First-principles data

## trigonal Al₃Ga₂InAs₆ in P3m1, No. 156
r²SCAN results
calculated band gap: 0.70 eV

## trigonal Pt₂SnS₂Se₄ in P3m1, No. 156, -1.2% strain applied along the [11̄00] axis
vdW-DF results
calculated band gap: 0.00 eV

## tetragonal Zn₂CaAs₂ in P4/nmm, No. 129
HSE results
calculated band gap: 0.00 eV

## tetragonal Ru₂MoTi in P4/mmm, No. 123, (100)-plane biaxial strain: -0.8%
r²SCAN results
calculated band gap: 0.00 eV

## rhombohedral silver gallium disulfide (AgGaS₂) in R3̄m, No. 166
TASK results
calculated band gap: 1.86 eV
lab value: AgGaS2 (phase not stated): band gap 2.7 eV (direct)

## Mo10B4AsP in I422, +2% uniaxial strain along [100]
HSE results
calculated band gap: 0.00 eV

## Ca3GeO in Imma, +0.75% uniaxial strain along [010]
HSE results
calculated band gap: 0.58 eV
lab value: unstrained Ca3GeO (Imma): band gap 0.8 eV (powder, diffuse reflectance)

## cubic VRbBr₆ in F4̄3m, No. 216
HSE results
calculated band gap: 1.35 eV

## monoclinic GeInSbTe₄ in Cm, No. 8, in the unit cell of GeBiSbTe₄
HSE results
calculated band gap: 0.00 eV

## triclinic ZnCd₂Mg₂S₅ in P1, No. 1, P1 ordering, 50% unlike pairs
sX-LDA results
calculated band gap: 2.63 eV

## rhombohedral SnB₂VO₆ in R3̄, No. 148, -2.4% strain along [0001], no Poisson relaxation
HSE results
calculated band gap: 1.93 eV

## orthorhombic Bi₂CdMgNaRb in Pmm2, No. 25
GGA-PBEsol results
calculated band gap: 0.00 eV

## monoclinic Au₃Cu₂La₂ in C2/m, No. 12, in the unit cell of La₂Pd₂Au₃
DFT-LDA results
calculated band gap: 0.00 eV

## monoclinic PtPd₄S in C2/m, No. 12
MGGAC results
calculated band gap: 0.00 eV

## orthorhombic CuHg₇ in Fmmm, No. 69
GGA-PBEsol results
calculated band gap: 0.00 eV

## YIn2Ga2Sb5 in Immm
GGA-PBEsol results
calculated band gap: 0.00 eV

## tetragonal CoTa₅Si₂ in P4̄m2, No. 115
HSE results
calculated band gap: 0.00 eV

## ScInN2 in P3m1, -1.2% uniaxial strain along [0001]
HSE results
calculated band gap: 1.79 eV

## Cu6Si2O7 in P2/c
HSE results
calculated band gap: 1.58 eV

## tetragonal AgMnSc₂C in P4/mmm, No. 123, +0.75% shear, axes [001] and [110]
GGA-PBEsol results
calculated band gap: 0.00 eV

## V6MoFe in P4/mmm, +0.8% biaxial strain in the (001) plane
v2-sregTM results
calculated band gap: 0.00 eV

## rhombohedral MgCa₄Te₅ in R3̄m, No. 166, external pressure of 3 GPa
GW (G0W0@PBE) results
calculated band gap: 2.43 eV

## orthorhombic FeY₂C in Immm, No. 71, magnetic ordering: ferromagnetic
r²SCAN results
calculated band gap: 0.00 eV

## rhombohedral Sc₂ZnO in R3̄m, No. 166, in the unit cell of MgSc₂O
HSE results
calculated band gap: 0.00 eV